Q: What does EAM (force field) give for CoPt<sub>3</sub>Al<sub>6</sub> in P3m1?
A: The lowest zone-center optical phonon frequency (negative if imaginary) is 36.28 cm⁻¹.

Q: What does DFT (r2SCAN) give for RbKCl2 in P4/mmm (+0.5% uniaxial strain along [100])?
A: The lowest zone-center optical phonon frequency (negative if imaginary) is 46.61 cm⁻¹, the ε<sub>∞</sub> (isotropic average) is 2.240 and the static refractive index n(0) averaged over directions is 1.497.

Task: estimate the DFT (r2SCAN) result for HfZrO4 in R-3m.
Answer: lowest zone-center optical phonon frequency (negative if imaginary) 106.9 cm⁻¹

Q: What does MEAM (force field) give for CoNi<sub>3</sub> in R-3m?
A: The lowest zone-center optical phonon frequency (negative if imaginary) is 111.1 cm⁻¹.

Task: estimate the PET-OMat-S (machine-learned potential) result for Y<sub>6</sub>ScGaN<sub>8</sub> in C2/m.
Answer: lowest zone-center optical phonon frequency (negative if imaginary) -67.67 cm⁻¹

Task: estimate the PET-MAD-S 1.6 (machine-learned potential) result for CaBaH4 in P-6m2.
Answer: lowest zone-center optical phonon frequency (negative if imaginary) -454.2 cm⁻¹

Task: estimate the PBE+D3(BJ) result for InTe in P6<sub>3</sub>/mmc.
Answer: lowest zone-center optical phonon frequency (negative if imaginary) 12.96 cm⁻¹

Task: estimate the GFN1-xTB (tight binding) result for SiGe in P-3m1.
Answer: lowest zone-center optical phonon frequency (negative if imaginary) 47.76 cm⁻¹

Q: What does DFT-PBEsol give for anti-Ruddlesden-Popper Sr4Sb2O in I4/mmm?
A: The lowest zone-center optical phonon frequency (negative if imaginary) is -40.01 cm⁻¹.

Task: estimate the optB86b-vdW result for lonsdaleite Si (+4.5% (0001) biaxial strain, out-of-plane dimension fixed).
Answer: lowest zone-center optical phonon frequency (negative if imaginary) 102.8 cm⁻¹

Q: What does DFT-PBEsol give for 3R-CuAlO<sub>2</sub>?
A: The lowest zone-center optical phonon frequency (negative if imaginary) is 152.2 cm⁻¹, the ε<sub>∞</sub> (isotropic average) is 5.653, the static refractive index n(0) averaged over directions is 2.378 and the optical anisotropy Δn (n<sub>e</sub> − n<sub>o</sub>) is -0.348.
In the lab, it shows an electronic permittivity of 5.1 (single crystal, in the basal plane, fit to refractive-index dispersion from interference fringes).

Q: What does DFT-PBEsol give for CdLiBi in P4/nmm?
A: The lowest zone-center optical phonon frequency (negative if imaginary) is 35.19 cm⁻¹.

Q: What does DFT (r2SCAN) give for rocksalt YSe in Fm-3m (biaxially strained by -2.4% in the (001) plane)?
A: The lowest zone-center optical phonon frequency (negative if imaginary) is 195.3 cm⁻¹.

Q: What does SevenNet-l3i5 (machine-learned potential) give for Sc<sub>4</sub>HfZrSi<sub>2</sub>O<sub>14</sub> in Cm?
A: The lowest zone-center optical phonon frequency (negative if imaginary) is 71.53 cm⁻¹.

Task: estimate the DFT (r2SCAN) result for TiSi in Cmmm ([010], [001] shear strain component = +3.38%).
Answer: lowest zone-center optical phonon frequency (negative if imaginary) 141.5 cm⁻¹

Q: What does PET-OMat-S (machine-learned potential) give for CuAuTe<sub>2</sub> in R-3m (lattice parameters set to CuSbTe<sub>2</sub> values)?
A: The lowest zone-center optical phonon frequency (negative if imaginary) is -86.46 cm⁻¹.

Task: estimate the DFT-PBEsol result for SrPbTi<sub>2</sub>O<sub>6</sub> in I-42m (lattice parameters set to SrCaTi<sub>2</sub>O<sub>6</sub> values).
Answer: lowest zone-center optical phonon frequency (negative if imaginary) -66.14 cm⁻¹

Task: estimate the DFT-PBEsol result for RbLuAsI in R3m (at 4 GPa).
Answer: lowest zone-center optical phonon frequency (negative if imaginary) 75.02 cm⁻¹, ε<sub>∞</sub> (isotropic average) 6.947 and static refractive index n(0) averaged over directions 2.636

Task: estimate the DFT (r2SCAN) result for ZrN in P6<sub>3</sub>/mmc (+1% uniaxial deformation along [0001]).
Answer: lowest zone-center optical phonon frequency (negative if imaginary) 170.8 cm⁻¹

Task: estimate the PET-MAD-S 1.6 (machine-learned potential) result for CsCuZrN<sub>2</sub> in P-4m2.
Answer: lowest zone-center optical phonon frequency (negative if imaginary) 56.41 cm⁻¹

Q: What does SevenNet-l3i5 (machine-learned potential) give for FeCoPt3Ni3 in P-4m2?
A: The lowest zone-center optical phonon frequency (negative if imaginary) is 78.43 cm⁻¹.

Q: What does rigid-ion Morse (force field) give for rutile GeO<sub>2</sub> (biaxially strained by +1.6% in the (001) plane)?
A: The lowest zone-center optical phonon frequency (negative if imaginary) is 219.4 cm⁻¹.

Q: What does DFT-PBE give for cubic CaTiO<sub>3</sub> in Pm-3m (at 6 GPa)?
A: The lowest zone-center optical phonon frequency (negative if imaginary) is -123.0 cm⁻¹.

Q: What does PET-OMat-S (machine-learned potential) give for TlYS<sub>2</sub> in R-3m (lattice parameters set to TlBiS<sub>2</sub> values)?
A: The lowest zone-center optical phonon frequency (negative if imaginary) is 40.94 cm⁻¹.

Task: estimate the DFT-PBEsol result for ThPb<sub>3</sub> in Pm-3m.
Answer: lowest zone-center optical phonon frequency (negative if imaginary) 70.83 cm⁻¹

Q: What does MACE-MPA-0 (machine-learned potential) give for RbScPBr in R3m?
A: The lowest zone-center optical phonon frequency (negative if imaginary) is 66.82 cm⁻¹.

Q: What does DFT-PBE give for 413 MAX phase Ti<sub>4</sub>AlN<sub>3</sub>?
A: The lowest zone-center optical phonon frequency (negative if imaginary) is 67.23 cm⁻¹.

Task: estimate the DFT-PBEsol result for SrGaGeH in P3m1 (+2% biaxial strain in the (10-10) plane).
Answer: lowest zone-center optical phonon frequency (negative if imaginary) 109.1 cm⁻¹

Task: estimate the rSCAN result for cubic WO<sub>3</sub> (biaxially strained by -3% in the (110) plane).
Answer: lowest zone-center optical phonon frequency (negative if imaginary) -309.3 cm⁻¹

Task: estimate the PET-MAD-S 1.6 (machine-learned potential) result for ScGaAl<sub>2</sub>N<sub>4</sub> in Pm.
Answer: lowest zone-center optical phonon frequency (negative if imaginary) 158.2 cm⁻¹

Task: estimate the DFT-PBEsol result for HfCoSi in F-43m.
Answer: lowest zone-center optical phonon frequency (negative if imaginary) 195.3 cm⁻¹

Task: estimate the DFT-PBEsol result for In<sub>4</sub>PAs<sub>2</sub>Sb in Pmm2.
Answer: lowest zone-center optical phonon frequency (negative if imaginary) 33.25 cm⁻¹